Q: What does HSE06+D3 give for rock-salt cadmium(II) oxide?
A: The calculated bandgap is 0.98 eV.
In experiments on CdO (Fm-3m), the optical gap is 2.3 eV (direct).

Task: estimate the HSE result for tetragonal TlInTe2 (I4/mcm).
Answer: calculated bandgap 1.17 eV
Measurements on it find a band gap of 0.86 eV (indirect).

Task: estimate the GGA-PBE result for niobium pentabromide (NbBr5) (P-1).
Answer: calculated bandgap 1.69 eV
Measurements on NbBr5 (phase not stated) find a band gap of 2.0 eV.

Task: estimate the revPBE+D3 result for α-aluminum oxide hydroxide.
Answer: calculated bandgap 5.97 eV

Q: What does HSE give for chromium(III) oxychloride (CrOCl) (Pmmn) (on the r2SCAN+U+rVV10 structure)?
A: The calculated bandgap is 3.29 eV.
When it is measured, the band gap is 3.2 eV.

Task: estimate the B3LYP result for thallium selenoiodide (Tl6SeI4) (P4/mnc) (remark: it relaxed far from the starting structure).
Answer: calculated bandgap 2.97 eV
Measurements on it find a band gap of 1.86 eV (single crystal, indirect).

Q: What does B3LYP give for Bi3O4Cl (C2/c)?
A: The calculated bandgap is 4.14 eV.
In experiments on it, the band gap is 3.16 eV (powder, optical absorption edge).

Task: estimate the PBE+D3 result for MnNb2O6 (Pbcn) (remark: D3 may have made this false).
Answer: calculated bandgap 1.52 eV

Q: What does G₀W₀@PBE give for AgBiP2Se6 (R-3) (on the r2SCAN+rVV10 structure)?
A: The calculated bandgap is 2.06 eV.
In the lab, AgBiP2Se6 (R-3) shows a band gap of 1.6 eV (an indirect gap, at 20 K, by optical transmission, on a thin flake).

Q: What does HSE06+D3 give for Magnéli phase V5O9?
A: The calculated bandgap is 1.35 eV.
When it is measured, the band gap is 0.2 eV.

Task: estimate the HSE result for monoclinic samarium orthophosphate (remark: 4f levels left out).
Answer: calculated bandgap 7.59 eV

Q: What does HSE give for silicon hexaboride (SiB6) (Pm-3m)?
A: The calculated bandgap is 0.48 eV.
As measured, SiB6 (Pnnm) has a band gap of 0.5 eV (approximate).

Task: estimate the HSEsol result for OsO2 (P42/mnm).
Answer: calculated bandgap 0.23 eV

Task: estimate the MS2 result for sphene (calcium titanium silicate) (C2/c).
Answer: calculated bandgap 3.40 eV

Task: estimate the vdW-DF3-opt2 result for calomel (dimercury dichloride).
Answer: calculated bandgap 2.21 eV
Experiment gives it a band gap of 3.5 eV.

Q: What does LC-ωPBE give for perovskite lanthanum rhodate (on the r2SCAN structure)?
A: The calculated bandgap is 7.71 eV.
In experiments on it, the band gap is 1.35 eV.